Formula & Space group & Case & Functional & Result & expt. \\
\hline
tetragonal intermetallic W₄Mo₃ & #139 & - & r²SCAN & unit-cell edge length a 3.165 Å; c lattice constant 22.15 Å; density 15.32 g/cc; mean NN distance 2.739 Å & - \\
monoclinic C₂LiO₂ & #12 & - & GGA-PBEsol & Debye characteristic temperature from elastic data 426.0 K & - \\
tetragonal GeSe₂ (germanium(IV) selenide) & #122 & ε_biax = +0.8% in the (001) plane & HSE & calculated Eg 2.67 eV & unstrained GeSe2 (amorphous, glass): optical gap = 2.24 eV (approximate) \\
hexagonal RbKAgSb (rubidium potassium silver antimonide) & #187 & - & r²SCAN & V/N 34.6 Å³/atom & - \\
monoclinic C₂Ge₂Si₃Sn & #8 & at 6 gigapascals & r²SCAN & longest Ge–X distance (X = first-shell neighbor) 2.676 Å; dilatation ΔV/V -5.168 % & - \\
chalcopyrite silver thioaluminate & #122 & - & DFT-LDA & calculated Eg 1.80 eV & band gap = 3.13 eV (single crystal, room-temperature gap) \\
CI3F3Si & C2/m & at 3 GPa & DD-RSH-CAM & calculated Eg 4.81 eV & - \\
orthorhombic GeHf₂O₈Sn & #59 & - & SevenNet-0 (machine-learned potential) & V/N 12.0 Å³/atom & - \\
tetragonal copper nitroprusside (C₅CuFeN₆O) & - & ε_biax = -0.8% in the (110) plane & HSE & magnetic moment 0.07 μ_B/atom & - \\
tetragonal Ba₂ScN₄ (barium scandium nitride) & #139 & - & r²SCAN & V/N 18.0 Å³/atom & - \\
monoclinic Mg₂SnCdSe₄ (magnesium tin cadmium selenide) & #12 & (010) biaxial strain, ε∥ = +1.5%, ε⊥ = 0 & PET-MAD-S 1.6 (machine-learned potential) & strain energy 4.428 meV/atom; half-trace of the in-plane stress tensor (compression negative) 2.005 GPa & - \\
orthorhombic Cs₃AgGe₄ (cesium silver germanide) & #59 & - & HSE06@PBE & calculated Eg 1.43 eV & - \\
tetragonal intermetallic TaMn₄Mo₅ & #123 & - & GGA-PBEsol & mean density of states in a window of roughly ±0.2 eV centred on EF 1.217 states/eV per atom; spin polarisation near the Fermi level 41.09 %; isotropic shear modulus μ (Hill approximation) 64.28 GPa; Young's modulus E in the Hill approximation 176.6 GPa; c11 291.6 GPa; c12 210.1 GPa & - \\
trigonal BaSr₂Ti₃O₉ (barium strontium titanium oxide) & #164 & +1.6% uniaxial deformation along [11-20] & GGA-PBEsol & V/N 12.2 Å³/atom & - \\
orthorhombic Pb₃MgHg₂Te₆ (lead magnesium mercury telluride) & #65 & - & MACE-MPA-0 (machine-learned potential) & V/N 32.3 Å³/atom & - \\
triclinic InAu₃O₆ (indium gold oxide) & #2 & - & SCAN+rVV10 & formation enthalpy -0.73 eV atom⁻¹ & - \\